Simulation summary

Ge2ON2 (space group Pbcn, No. 60) by r2SCAN -> volume 14 Å³ per atom [experiment: Ge2ON2 (Cmc21): volume = 13.68 Å³/atom (diffraction)]
Na2H(OH) (space group P2_1/m, No. 11) by r2SCAN -> volume 12 Å³ per atom
K2HfCl6 (space group I4/m, No. 87) by r²SCAN+rVV10 -> density 3.21 g/cm³, energy above competing phases -100 meV/atom, cohesive energy 4.14 eV/atom
HfSe2I2 (space group C2/m, No. 12) by r²SCAN+rVV10 -> computed band gap 1.5 eV
FrLaO2 (space group I-42d, No. 122) by HSE06 -> computed band gap 3.4 eV
LuAlO3 (space group P6_3/mmc, No. 194) by r2SCAN -> density 7.35 g/cm³, cohesive energy 6.82 eV/atom [experiment: LuAlO3 (perovskite, Pnma): density = 8.34 g/cm³ (single crystal)]
MgInCl3 (space group R3m, No. 160) by r2SCAN -> energy above competing phases 26 meV/atom
NaLaHgSe3 (space group R3m, No. 160) by r²SCAN+rVV10 -> computed band gap 1.0 eV
PbI2 (space group I4_1/amd, No. 141) by r²SCAN+rVV10 -> volume 43 Å³ per atom [experiment: PbI2 (R-3m): volume = 41.84 Å³/atom (diffraction)]
CaCuH (space group R-3m, No. 166) by r2SCAN -> computed band gap 0.0 eV
beta-MoB2 (space group R-3m) by PBEsol -> logarithmic mean energy of the phonons that couple 37.1 meV, London penetration depth without defects 37 nm, coherence length without defects 1858 nm, product of λ and the phonons' mean square energy 872 meV², thermodynamic critical field at 0 K 4 mT
CsCu5S3 (space group Pmma) by r²SCAN, Reuss's bound at 300 K -> Reuss bulk modulus at 300 K by r2SCAN 32.9 GPa